Calculated properties

According to PET-MAD-S 1.6 (machine-learned potential), CdGeNBi (space group P3m1) has an atomic volume of 23.3 Å³ per atom. According to PBE, Hf4SnO10 (space group C2/m) has an atomic volume of 11.0 Å³ per atom. At the r2SCAN level, TaNb2N3 (space group P-6m2) (ε_biax = -3% in the (0001) plane) shows an atomic volume of 10.3 Å³ per atom. At the PBEsol level, Ta3Mo3N4 (space group P4mm) shows an atomic volume of 11.4 Å³ per atom. According to PBE, Sn4S2SeTe (space group Cmmm) has an atomic volume of 28.2 Å³ per atom. According to LDA, Sr2RuSnO6 (space group P4/mmm) has an atomic volume of 12.3 Å³ per atom. According to PBE, Au5Cu3Sn8 (space group C2/m) (ε_biax = -1.5% in the (001) plane) has an atomic volume of 21.8 Å³ per atom. At the PBEsol level, ordered GaP0.5As0.5 (space group Pmn2_1) (ε_biax = +1% in the (001) plane) shows an atomic volume of 21.6 Å³ per atom. At the r2SCAN level, Nb5CN4 (space group R-3m) (at a pressure of 6 GPa) shows an atomic volume of 10.7 Å³ per atom. According to LDA, GeSi2O6 (space group C222) has an atomic volume of 14.5 Å³ per atom. According to LDA, La2Ag4ZnGa (space group R-3m) has an atomic volume of 20.6 Å³ per atom. According to LDA, Cs2AgScCl6 (space group P4/mmm) (ε_biax = +0.75% in the (001) plane) has an atomic volume of 26.9 Å³ per atom. At the r2SCAN level, w-BN (space group P63mc) shows an atomic volume of 5.9 Å³ per atom. In the lab, BN (F-43m) shows a volume of 5.91 Å³/atom (diffraction). At the LDA level, CuPt-ordered In0.5Ga0.5Sb (space group R3m) shows an atomic volume of 30.7 Å³ per atom. According to PBEsol, ordered BaZr0.5Ti0.5O3 (space group Fm-3m) has an atomic volume of 13.6 Å³ per atom. According to PET-OMAD-S (machine-learned potential), Si (space group P6_3/mmc) has an atomic volume of 14.0 Å³ per atom. When Si (Fd-3m) is measured, the volume is 20.02 Å³/atom (298 K, diffraction).